{"compound": "alpha-gallium(III) nitride", "system": "(F_N–Li_Ga) defect complex", "method": "DFT-HSE06", "(1+/0) donor level above the valence band [eV]": 0.31, "(1+/0) donor level below the conduction band [eV]": 2.88}
{"compound": "CsCa(N3)3·H2O", "space_group": "#2", "system": "F_O, μi fixed by the host's decomposition phases", "method": "r2SCAN with HSE06 band edges", "formation energy at the VBM for charge state +1 [eV]": -0.34, "formation energy at the VBM for charge state 0 [eV]": 2.38, "formation energy at the VBM for charge state -1 [eV]": 4.32}
{"compound": "BaHI3O9", "space_group": "#14", "system": "self-trapped hole polaron", "method": "DFT-r2SCAN", "trapping energy [eV]": 0.67, "level position above the VBM [eV]": 2.23, "strain energy of the distorted lattice [eV]": 1.56}
{"compound": "Ag2VO2(AsO4)", "space_group": "#2", "system": "Si_As", "method": "r2SCAN with HSE06 band edges", "no. of unpaired e⁻ (charge 0)": 1, "no. of unpaired e⁻ (charge -1)": 0.00}
{"compound": "cerussite (PbCO3)", "space_group": "Pnma", "system": "N on O's site, site 4c at 0.1 0.25 0.59, in the growth that favours it most", "method": "r2SCAN with HSE06 band edges", "formation energy with the Fermi level at midgap [eV]": 2.24}
{"compound": "Zn7P10", "space_group": "Fdd2", "system": "Se on P's site, site 16b at 0.08 0.25 0.21, in the growth that favours it most", "method": "r2SCAN with HSE06 band edges", "remark": "further charges may be stable", "formation energy at the VBM for charge state +1 [eV]": -0.81, "formation energy at the VBM for charge state 0 [eV]": 1.28}
{"compound": "Y6Pt13Ga4", "space_group": "Im-3m", "system": "(110) surface, ending in Y2Pt3Ga2 over 2 Y", "method": "DFT-r2SCAN", "work function [eV]": 4.2}
{"compound": "K2SrP4O12", "space_group": "I-4", "system": "Cl on O's site, site 8g at 0.11 0.69 0.04, in the growth that favours it most", "method": "r2SCAN with HSE06 band edges", "formation energy at the VBM for charge state +1 [eV]": -2.36, "formation energy at the VBM for charge state 0 [eV]": 2.71, "formation energy at the VBM for charge state -1 [eV]": 6.43}
{"compound": "BiPtTe (bismuth platinum telluride)", "space_group": "#198", "system": "(210)-oriented surface, a half layer of Pt termination above BiTe", "method": "r2SCAN+rVV10", "surface energy [J m-2]": 0.7}
{"compound": "wurtzite aluminum nitride", "system": "(Zr_Al–N_i) defect complex", "method": "DFT-r2SCAN", "metastable (0/1−) acceptor level above the valence band [eV]": 4.62, "metastable (1−/2−) double acceptor level above the valence band [eV]": 2.87}
{"compound": "CdZn4Te4S", "space_group": "#44", "system": "V_S", "method": "r2SCAN+rVV10 with HSE06 band edges", "emission linewidth at 300 K for hole capture by the -1 charge state [eV]": 0.38}
{"compound": "Zn2SiO4", "space_group": "I-42d", "method": "r2SCAN with HSE06 band edges", "p-type limit of EF − EV [eV]": 1.05, "n-type doping limit (E_CBM − EF) [eV]": -0.51}
{"compound": "YP5", "space_group": "P21/m", "system": "Se on P's site, site 4f at 0.29 0.53 0.4, in the growth that favours it most", "method": "r2SCAN with HSE06 band edges", "remark": "further charges may be stable", "formation energy with the Fermi level at midgap [eV]": 0.94}
{"compound": "CuC5N2H5I", "space_group": "P-1", "system": "(011) surface, ending in H over H and H", "method": "r2SCAN+rVV10", "surface energy [J m-2]": 0.1}
{"compound": "α-tin(II) sulfide", "space_group": "#62", "method": "r2SCAN+rVV10", "calculated minimum direct band gap with spin-orbit coupling [eV]": 1.24, "measured": "smallest direct gap 1.3 eV (alpha-SnS, orthorhombic Pnma, single crystal, 300 K, spectroscopic ellipsometry)"}
{"compound": "Bi2Ti4O11", "space_group": "C2/c", "system": "interstitial Ti, in the growth that favours it most", "method": "r2SCAN with HSE06 band edges", "remark": "further charges may be stable", "formation energy with the Fermi level at midgap [eV]": -0.07}
{"compound": "karrooite (magnesium dititanate)", "system": "Al_Mg, defect formation energy minimized over growth conditions", "method": "r2SCAN with HSE06 band edges", "remark": "further charges may be stable", "formation energy at the VBM for charge state +1 [eV]": -3.66}
{"compound": "La-Fe-Co-In compound La6FeCoIn2", "space_group": "#107", "system": "(001)-oriented surface, Fe termination above La4Co", "method": "DFT-r2SCAN", "work function [eV]": 3.1}
{"compound": "Y-Rh-Sn compound Y2Rh3Sn5", "space_group": "#36", "system": "V_Sn (q = 0), 4a position, fractional coordinates 0, 0.21, 0.24, tin-rich environment", "method": "DFT-r2SCAN", "unrelaxed E_form [eV]": 2.16, "total magnetic moment change ΔM [μB]": 0.0}
{"compound": "LiMg2RuH7 (lithium magnesium ruthenium hydride)", "space_group": "#194", "system": "Al_Mg, μi fixed by the host's decomposition phases", "method": "r2SCAN with HSE06 band edges", "formation energy at the VBM for charge state +1 [eV]": -1.06, "formation energy at the VBM for charge state 0 [eV]": 3.40}
{"compound": "PbTi2O6 (lead titanium oxide)", "space_group": "#12", "system": "V_Ti", "method": "r2SCAN with HSE06 band edges", "no. of unpaired e⁻ (charge -2)": 0.00}
{"compound": "HgBeSe2 (mercury beryllium selenide)", "space_group": "#122", "system": "Eu_Hg", "method": "r2SCAN with HSE06 band edges", "no. of unpaired e⁻ (charge +1)": 6, "no. of unpaired e⁻ (charge 0)": 7}
{"compound": "neodymium sesquitelluride (Nd2Te3)", "space_group": "#62", "system": "(001)-oriented surface, a half layer of Nd termination above Te, from the bulk band edges", "method": "DFT-HSE06", "remark": "4f levels left out", "ionization energy [eV]": 4.5}
{"compound": "Cs2MnV2O6Br2", "space_group": "Cmm2", "system": "(010) surface, ending in MnBr2 over O, from the bulk band edges", "method": "DFT-HSE06", "ionization energy [eV]": 7.9}